BN [P-6m2], at 4 GPa
functional: LDA
V/N: 8.0 Å³ per atom
experiment: BN (F-43m) at ambient pressure: volume = 5.91 Å³/atom (diffraction)

RuSn2 [I4/mcm]
functional: r²SCAN
calculated band gap Eg: 0.00 eV

rock-salt HfN [Fm-3m]
functional: GGA-PBEsol
V/N: 11.4 Å³ per atom
experiment: volume = 11.53 Å³/atom (diffraction)

Zr4HfO10 [R-3m], +2% (0001) biaxial strain
functional: AM05
calculated band gap Eg: 3.35 eV